Calculated properties

Within HSE06, AlAs (space group P4/nmm) is found to have a calculated direct gap E_g,dir of 0.716 eV. Experimentally, AlAs (zinc blende, F-43m) has a smallest direct gap of 2.9 eV (photoresponse of surface barrier contact).

Within HSE06, TaV4W (space group Cmmm, No. 65) is found to have a calculated band-gap energy of 0.00 eV.

Within r2SCAN, Ac4N2Te3 (space group C2/m, No. 12) is found to have a m_e* of 0.50 m0.

Within r2SCAN, AgCNS (space group Pnnm, No. 58) (biaxially strained by +1.5% in the (001) plane, cell otherwise fixed) is found to have a minimum optical phonon frequency ω_min at the Γ point (imaginary modes negative) of 15.14 cm-1.

MnCo2Pb3 (space group Cmmm) (on the lattice of MnCo2Sn3) was studied in PBEsol, where its net spin moment equals 0.55 μB per atom.

ordered In0.4Al0.6As (space group I-4m2, No. 119) (pressure: 1 GPa) was studied in r2SCANh, where its calculated band-gap energy equals 2.01 eV.

Within AM05, MoNiGa (space group P-62m) (remark: doubtful: it includes the strain energy of another functional's geometry) is found to have a ΔH_f of -0.09 eV atom⁻¹.

Within PBEsol, Cd3Mg3S5Te (space group P3m1, No. 156) is found to have a ΔH_f of -0.95 eV atom⁻¹.

Within mBEEF, Ti3Ir2Pt (space group P4/mmm) (-1.2% biaxial strain in the (001) plane) is found to have a V/N of 14.5 Å³ per atom.

Within r2SCAN+rVV10, Ag2Au2Sn (space group Cm) (remark: doubtful: it includes the strain energy of another functional's geometry) is found to have a ΔH_f of -0.05 eV atom⁻¹.

NbNi2TiZn2 (space group P-3m1, No. 164) was studied in r2SCAN, where its V/N equals 13.4 Å³ per atom.

Within PBEsol, Nb3Ta2Zr (space group P4/mmm, No. 123) is found to have an in-plane ρλ product of 4.533 10⁻¹⁶ Ω m², a product of resistivity and electron mean free path along the c direction of 8.215 10⁻¹⁶ Ω m², an isotropic Poisson ratio (VRH) of 0.389, a polycrystalline longitudinal sound velocity of 4.396 km/s, a transverse elastic wave velocity in the polycrystal of 1.873 km/s and a Debye temperature from elastic constants of 239.3 K.

InNi2PdSn2 (space group Imma, No. 74) was studied in HISS, where its mean density of states in a window of roughly ±0.4 eV centred on E_F equals 0.223 states/eV per atom and its Ni3InSn2–Pd3InSn2 mixing energy (P6/mmm endmembers as reference) equals 25.89 meV per atom.

CsBaHgSb (space group F-43m) was studied in r2SCAN, where its m_e* equals 0.21 m0.

ordered CdS0.4Se0.6 (space group R3m, No. 160) (under biaxial strain of -0.5% in the (0001) plane) was studied in HSE06, where its calculated direct gap E_g,dir equals 1.526 eV, its E(ε) − E(0) equals 0.400 meV per atom and its average in-plane normal stress (+ tensile, − compressive) equals -0.467 GPa.

Br6CdSi (space group R-3, No. 148) was studied in PET-MAD-S 1.6+D3(BJ) (machine-learned potential), where its elastic constant C44 equals 15.27 GPa, its isotropic Poisson ratio (VRH) equals 0.291, its polycrystalline longitudinal sound velocity equals 3.323 km/s, its transverse elastic wave velocity in the polycrystal equals 1.804 km/s and its Debye temperature from elastic constants equals 201.4 K.

hexagonal LiO (space group P63/mmc) (-1.5% uniaxial strain along [11-20], other dimensions held) was studied in PBEsol, where its E(ε) − E(0) equals 1.341 meV per atom and its applied uniaxial stress (σ > 0 for tension) equals -2.739 GPa.

PbSe2 (space group I4/mcm) (-0.75% biaxial strain in the (001) plane) was studied in r2SCAN, where its a equals 6.428 Å, its lattice parameter c equals 7.859 Å, its theoretical density equals 7.470 g/cm³, its mean nearest-neighbour distance equals 2.648 Å, its shortest bond length from Pb to its first coordination sphere equals 3.194 Å and its largest Pb–ligand distance in the first coordination shell equals 3.194 Å. Measurements on unstrained PbSe2 (I4/mcm) find a = 6.427, c = 7.703 Å (powder X-ray diffraction).

Within r2SCAN, AuCd-type IrMo is found to have a largest Ir–ligand distance in the first coordination shell of 2.798 Å.

Within optB86b-vdW, GeMoNi (space group Imma, No. 74) (remark: doubtful: it includes the strain energy of another functional's geometry) is found to have a ΔH_f of -0.15 eV atom⁻¹.

ordered MgS0.4Te0.6 (space group I-4m2, No. 119) was studied in PBEsol (remark: doubtful), where its hole effective mass m_h* harmonically averaged over directions equals 0.529 m0.

Within rev-vdW-DF2, HNTi (space group F-43m, No. 216) (cell parameters taken from ZrNH) is found to have a minimum optical phonon frequency ω_min at the Γ point (imaginary modes negative) of -374.8 cm-1.

Ba2ErTaO6 (space group Fm-3m) was studied in HSE06, where its largest local magnetic moment (spin contribution) equals 2.959 Bohr magnetons.

Within PBEsol, MgNiSc (space group P-62m, No. 189) is found to have a bulk modulus K of 84 GPa.

CdSeTe3Zn3 (space group Amm2, No. 38) was studied in r2SCAN, where its V/N equals 28.7 Å³ per atom.

InGaAl2P4 (space group Amm2) was studied in r2SCAN, where its V/N equals 21.7 Å³ per atom.

Within PBEsol, TiPdGe (space group P-6m2) is found to have a bulk modulus K of 165 GPa.

Within PBEsol+SOC, CaCoGe2Mn (space group I-4m2, No. 119) is found to have a mean density of states in a window of roughly ±0.2 eV centred on E_F of 0.512 states/eV per atom, a largest local magnetic moment (spin contribution) of 2.414 Bohr magnetons and a maximum magnitude of the site-projected orbital moment of 0.018 Bohr magnetons.

Al2As3In2P (space group C2/m, No. 12) (under biaxial strain of +2.4% in the (001) plane) was studied in HSE06, where its mean density of states in a window of roughly ±0.2 eV centred on E_F equals 0.302 states/eV per atom, its E(ε) − E(0) equals 10.69 meV per atom and its average in-plane normal stress (+ tensile, − compressive) equals 3.438 GPa.

copper metasilicate (CuSiO3) (space group R-3, No. 148) was studied in PBEsol, where its net spin moment equals 0.20 μB per atom.

MgSnTe2 (space group R-3m) was studied in mBEEF (remark: doubtful: it includes the strain energy of another functional's geometry), where its ΔH_f equals -0.53 eV atom⁻¹.

Within LDA+U, NiC2N2Se2 (space group C2/m) (remark: doubtful) is found to have a m_e* of 1.04 m0.